Within DD-PBE0, tetragonal Sr3Sc2Cu2O5Se2 (I4/mmm) is found to have a calculated smallest direct gap of 2.896 eV. Experimentally, Sr3Sc2Cu2O5Se2 (I4/mmm) has a band gap of 2.9 eV. triclinic Rb2InBiBr4Cl2 (P1) was studied in DFT-PBEsol, where its longitudinal speed of sound in a polycrystal equals 2.334 km/s, its transverse speed of sound in a polycrystal equals 1.101 km/s and its elastic Debye temperature equals 110.5 K. tetragonal Ag2CdVTe4 (I-42m) (-1.5% strain applied along the [001] axis) was studied in PBEsol+SOC, where its density of states within about 0.2 eV of the Fermi level equals 0.408 states/eV per atom, its largest spin moment on one atom equals 1.293 μB and its largest orbital moment on one atom, in size equals 0.024 μB. Mg3Zn3S2Se4 (Cm) was studied in DFT-PBEsol (remark: without LO-TO splitting), where its highest zone-center phonon equals 345 cm⁻¹. Within DFT-PBEsol, CsBa2O6At (R-3) is found to have an elastic constant C13 of 18.63 GPa, an elastic constant C33 of 68.94 GPa, an elastic constant C44 of 15.35 GPa, a Poisson's ratio (Hill average) of 0.332, a longitudinal speed of sound in a polycrystal of 3.289 km/s and a transverse speed of sound in a polycrystal of 1.651 km/s. BeZnSeTe (P3m1) (at 1 GPa) was studied in DFT-PBEsol (remark: without LO-TO splitting), where its highest zone-center phonon equals 520 cm⁻¹. orthorhombic CsNa2Bi (Pmmn) was studied in hybrid DFT (HSE06), where its lowest optical phonon at the zone centre (negative if imaginary) equals 36.64 cm⁻¹. Within hybrid DFT (HSE06), tetragonal ordered In0.2Al0.8P (I-4) (remark: without LO-TO splitting) is found to have a highest zone-center phonon of 444 cm⁻¹. Within PBEsol+SOC, tetragonal MnCo2Ga3 (P4/mmm) (-3.6% equibiaxial strain in (110)) is found to have a magnetic moment of 0.4 μB per atom. Ti2PtRhCu2Al2 (P-4m2) was studied in hybrid DFT (HSE06) (remark: doubtful: it includes the strain energy of another functional's geometry), where its formation energy equals -0.8 eV per atom. Within vdW-DF2, orthorhombic Y2PtP (Amm2) (constrained to the Ca2PtP lattice) (remark: doubtful: it relaxed to a cell whose proportions differ from the given one's by over 8%) is found to have a density of states within about 0.2 eV of the Fermi level of 0.504 states/eV per atom and a mean Fermi velocity of 3.753 10⁵ m/s. Within hybrid DFT (HSE06), tetragonal LaCuTe (P4/nmm) is found to have a density of states within about 0.2 eV of the Fermi level of 0.142 states/eV per atom. Within PBEsol0, rhombohedral KO3At (R3c) is found to have a calculated band gap of 3.0 eV. Within hybrid DFT (HSE06), orthorhombic Hf2ZrTiO8 (Cmm2) is found to have a calculated smallest direct gap of 4.336 eV. Within r2SCAN+SOC, hcp Ni ([1-100]–[11-20] shear strain: +4.5%) is found to have a density of states within about 0.2 eV of the Fermi level of 1.536 states/eV per atom, a largest spin moment on one atom of 0.697 μB and a largest orbital moment on one atom, in size of 0.049 μB. Experiment gives unstrained Ni (fcc, Fm-3m) an ordered moment of 0.6 μB (for Ni, 0 K, neutron diffraction). tetragonal CaSc2Ni3 (P4/mmm) was studied in SevenNet-l3i5 (machine-learned potential), where its volume equals 18 Å³ per atom.